Simulation summary

At the PBE level, In₇GaP₄As₄ (space group Pmm2, No. 25) shows a mean atomic volume of 27 Å^3/atom.
According to PBE, Ge₃SiO₈ (space group Cmmm, No. 65) (+1.5% biaxial strain in the (100) plane) has a me* of 0.24 m_0.
At the PBE+U level, sodium nickel oxide (Na₆Ni₂O₅) (space group P4₂/mnm, No. 136) shows a ΔHf of -1.3 eV atom⁻¹.
At the LAK level, In2GaAlS6 (space group P-6m2) (at 0.5 GPa) shows a computed band gap of 1.2 eV.
At the r2SCAN+rVV10 level, yttrium scandium indium nitride (Y₆ScInN₈) (space group C2/m, No. 12) shows a me* of 0.29 m_0.
According to AM05, the Rh-Pd compound RhPd (space group P4/mmm, No. 123) has a near-Fermi-level density of states (DOS, window half-width ≈ 0.2 eV) of 1.757 states/eV per atom and an average Fermi velocity of 3.567 10⁵ m/s.
At the PET-OMAD-S (machine-learned potential) level, In3GaAs3Sb (space group Pm) shows a ΔHf of -0.2 eV atom⁻¹.
According to PBEsol, Ba₂OI₂ (space group Cmmm, No. 65) has a mean atomic volume of 35 Å^3/atom.
At the r2SCAN level, Cd₃Hg₂S₃Se₂ (space group R3m, No. 160) shows a computed band gap of 0.2 eV.
At the PBEsol level, Zr3Co3Ge2Si (space group P-6) shows a net spin moment of 0.1 μB per atom.
At the TPSS level, sodium platinum oxide (Na₂PtO₂) (space group Immm, No. 71) (-1.2% biaxial strain in the (001) plane) shows a reciprocal of the direction-averaged inverse hole effective mass of 2.304 m_0.
According to PBEsol, GaAlAs2 (space group Cm) has a reciprocal of the direction-averaged inverse hole effective mass of 0.155 m_0.
At the vdW-DF-cx level, strontium stannate (space group Imma, No. 74) (remark: doubtful: it includes the strain energy of another functional's geometry) shows a ΔHf of -2.4 eV atom⁻¹.
At the GW (G0W0 from PBE) level, HfSSe (space group P3m1) shows a computed smallest direct gap of 2.381 eV.
According to LDA, NaBaHfBiO₆ (space group F4̄3m, No. 216) has a computed smallest direct gap of 1.171 eV.
At the MS2 level, WSSe (space group P-3m1) (+1% uniaxial strain along [11-20]) shows a computed smallest direct gap of 1.707 eV. Experimentally, WSSe (alloy, P63/mmc) has an optical gap of 1.77 eV (1 layer, micro-photoluminescence peak).
According to PBE, osbornite (titanium nitride) has a ΔHf of -1.8 eV atom⁻¹. When it is measured, the formation enthalpy is -336.4 kJ/mol, or -1.743 eV/atom (cubic, 298 K).
At the MACE-MPA-0 (machine-learned potential) level, titanium vanadium oxide (TiVO₄) (space group I4̄m2, No. 119) (-3% biaxial strain in the (110) plane, other dimensions held) shows a strain-induced change in total energy of 24.90 meV atom⁻¹ and a mean biaxial stress (tension positive) of -12.24 GPa.
According to PBEsol, scandium indium gallium selenide (Sc₂InGaSe₆) (space group R3, No. 146) (+2% biaxial strain in the (0001) plane) has a mean atomic volume of 24 Å^3/atom.
At the r2SCAN level, the Li-Cd compound Li₃Cd (space group Fm3̄m, No. 225) shows a near-Fermi-level density of states (DOS, window half-width ≈ 0.2 eV) of 0.433 states/eV per atom, an average Fermi velocity of 8.237 10⁵ m/s, a Hill-averaged shear modulus GH of 8.45 GPa, a modulus of elasticity (Hill average) of 22.62 GPa, an elastic modulus C11 of 26.01 GPa and an elastic modulus C12 of 21.88 GPa.
At the WC level, bismuth dioxide (space group I4₁/amd, No. 141) shows a near-Fermi-level density of states (DOS, window half-width ≈ 0.4 eV) of 0.300 states/eV per atom.
According to SevenNet-l3i5 (machine-learned potential), strontium calcium tungsten sulfide (SrCaW₂S₆) (space group P4/mmm, No. 123) (remark: doubtful: it relaxed to a cell whose proportions differ from the given one's by over 8%) has a mean atomic volume of 22 Å^3/atom.
At the PBE level, double perovskite Ba₂LiOsO₆ shows a cell length a of 8.200 Å, a ρ_calc of 6.841 g cm⁻³, a mean NN distance of 2.139 Å, a shortest center-to-vertex distance in the O coordination polyhedron of 1.914 Å and a largest O–ligand distance in the first coordination shell of 1.914 Å. In experiments on it, a = 8.079 Å (10 K, time-of-flight neutron powder diffraction).
According to PBE, a 2D slab of tantalum diselenide has a near-Fermi-level density of states (DOS, window half-width ≈ 0.2 eV) of 0.810 states/eV per atom.
At the optB88-vdW level, MoSSe (space group P6₃mc, No. 186) shows an elastic modulus C33 of 53.69 GPa and an elastic modulus C44 of 16.74 GPa.
According to PBE, aluminum tantalate (space group C2/m, No. 12) (+0.75% biaxial strain in the (001) plane) has a mean atomic volume of 12 Å^3/atom. Measurements on unstrained AlTaO4 (C2/m) find a volume of 11.73 Å³/atom (diffraction).
At the PBE level, thortveitite (Sc2Si2O7) (space group C2/m) (+2% biaxial strain in the (001) plane) shows a cell length a of 6.691 Å, a lattice constant b of 8.759 Å, a c of 4.657 Å, a ρ_calc of 3.230 g cm⁻³, a mean NN distance of 1.731 Å and a shortest center-to-vertex distance in the Sc coordination polyhedron of 2.121 Å. Measurements on Sc2Si2O7 (C2/m) find a = 6.503, b = 8.498, c = 4.682 Å (structure refinement, on the paper's own axes). Measurements on unstrained Sc2Si2O7 (thortveitite, C2/m) find a density of 3.3 g/cm³.
According to r2SCAN, ScAl3N4 (space group Cm) (on the lattice of GaAl3N4) has a mean NN distance of 1.871 Å and an average Sc-site bond length (4 nearest neighbors) of 2.005 Å.
According to PBEsol, scandium cobalt nickel oxide (Sc₂CoNiO₆) (space group P4mm, No. 99) has a net spin moment of 0.1 μB per atom.
According to PBEsol, Li₅Cl₄Br (space group Immm, No. 71) (-1.2% biaxial strain in the (010) plane) has a largest Br–ligand distance in the first coordination shell of 2.630 Å and a strain perpendicular to the (010) plane of 0.816 %.
At the PBEsol level, InGa4YN6 (space group P3m1) (-1% biaxial strain in the (0001) plane) shows a me* of 0.15 m_0.
According to PBEsol, GeSi3 (space group P-4m2) (+1% biaxial strain in the (100) plane) (remark: without LO-TO splitting) has a highest-frequency Γ mode without LO–TO splitting of 482 cm⁻¹. As measured, Si0.75Ge0.25 (diamond-type random alloy, Fd-3m) has a highest zone-centre phonon of 502 cm⁻¹ (film, 300 K, Raman scattering).